Simulation summary

omeiite (OsAs$_2$) [Pnnm, #58], +1.5% biaxial strain in the (010) plane / MACE-MPA-0 (machine-learned potential) / elastic strain energy: 9.102 meV per atom / average in-plane stress (σ$_{xx}$ + σ$_{yy}$)/2 (tensile > 0): 5.550 GPa
GaB5N4P2 [Amm2] / LDA / ΔH$_f$: -0.42 eV atom⁻¹
hexagonal diamond (carbon) / GFN1-xTB (tight binding) (remark: without LO-TO splitting) / highest optical phonon frequency at Γ: 1330 1/cm; vs observed: C (diamond, Fd-3m): highest zone-centre phonon 1333 cm⁻¹ (single crystal, confocal micro-Raman)
cubic BaZrO3 [Pm-3m] / GGA-PBEsol (remark: doubtful: it includes the strain energy of another functional's geometry) / ΔH$_f$: -3.42 eV atom⁻¹; vs observed: formation enthalpy -1780 kJ/mol, or -3.689 eV/atom (298 K, Barin's thermochemical tables)
BAl$_3$As$_4$ [Amm2, #38], Imm2 order / GGA-PBEsol / volume per atom: 20.5 Å^3/atom
layered hexagonal scandium nitride / GGA-PBE / G$_H$: 69.77 GPa / Young's modulus (Voigt–Reuss–Hill average): 182.9 GPa / VRH Poisson's ratio: 0.310 / v$_L$ (polycrystal): 8.394 km/s / polycrystalline transverse sound velocity: 4.400 km/s
La4BiSb [Cmmm] / SevenNet-l3i5 (machine-learned potential) / G$_H$: 15.27 GPa / Young's modulus (Voigt–Reuss–Hill average): 41.64 GPa / highest Γ-point phonon frequency of the simulation cell: 113.7 1/cm / total-energy difference E − E(ordered I4mm): 1.714 meV per atom
WMo$_2$GeSi$_5$ [Cm, #8], -2.4% uniaxial strain along [010] / GGA-PBEsol / density of electronic states g(E) within roughly 0.2 eV on either side of the Fermi level: 0.100 states/eV per atom / elastic strain energy: 11.37 meV per atom / longitudinal stress in uniaxial tension (+) or compression (−): -11.26 GPa
Ag2Cu2Al [R3m], +0.8% biaxial strain in the (0001) plane / GGA-PBE / density of electronic states g(E) within roughly 0.2 eV on either side of the Fermi level: 0.295 states/eV per atom
IrNi$_3$Ge$_2$Si$_2$ [Pm, #6], +1% biaxial strain in the (001) plane / LDA / volume per atom: 13.0 Å^3/atom
AlCd$_2$ [I4/mmm, #139] / AM05 / calculated band gap: 0.00 eV
Ag$_3$CuIn$_8$ [C222, #21] / r²SCAN / volume per atom: 21.7 Å^3/atom
Na$_3$HI$_2$ [P4/mmm, #123] / r²SCAN+D3(BJ) / calculated E$_g$^dir: 4.478 eV
MgCuZnO$_3$ [P3m1, #156] / MACE-MPA-0 (machine-learned potential) / ΔH$_f$: -1.60 eV atom⁻¹
MnP-type iron arsenide [Pnma, #62] / AM05 (remark: not the ground state) / density of electronic states g(E) within roughly 0.2 eV on either side of the Fermi level: 0.813 states/eV per atom / spin polarization near the Fermi level: -64.38 % / largest local magnetic moment (spin contribution): 0.498 μ_B; vs observed: ordered moment 0.5 μB (MnP type, for Fe, double helix magnetic order)
NbTi$_3$Ge$_4$ [Pmmm, #47], +4.5% shear strain between [100] and [001] / GGA-PBEsol / nearest-neighbor distance averaged over all atoms: 2.546 Å / shortest bond length from Ti to its first coordination sphere: 2.521 Å / d$_{max}$ from Ti to its first coordination shell: 3.003 Å